Calculated properties

Crystal; Symmetry; System; Functional; Result; lab value
Pd2InAl; P4/mmm; -; DFT (PBEsol); total magnetic moment per atom 0.0 μ_B/atom; -
InSbS4; P2/m; -; HSEsol; "calculated direct gap E_g^dir 1.55 eV; calculated band gap including spin-orbit coupling 1.19 eV; crystal density 4.29 g/cc"; -
CaMg2Bi2; P-3m1; -; DFT (r2SCAN); "lattice thermal conductivity along the a axis at 300 K from the Boltzmann transport equation with r2SCAN 4.67 W/(m K); lattice thermal conductivity along the b axis at 300 K (BTE, r2SCAN) 4.67 W/(m K); c-axis κ_lat at 300 K from first-principles Boltzmann transport (r²SCAN) 4.90 W/(m K); thermal-conductivity-weighted median phonon mean free path at 300 K from r2SCAN BTE calculations 65.9 nm; isotope-pure κ_ph at T = 300 K, averaged over directions (BTE, r2SCAN) 4.78 W/(m K); fractional four-phonon contribution to the inverse lifetime of heat-carrying phonons at 300 K from Boltzmann transport theory at the r2SCAN level 11.7 %"; thermal conductivity = 2.91 W/(m K) (polycrystal, 295 K, less the electrons' part, measured total less Wiedemann-Franz electronic part), thermal conductivity = 2.9 W/(m K) (polycrystal, 302 K, less the electrons' part)
Ta2GeC; P63/mmc; (20-21) surface; DFT (r2SCAN); surface energy γ 2.1 J/m^2; -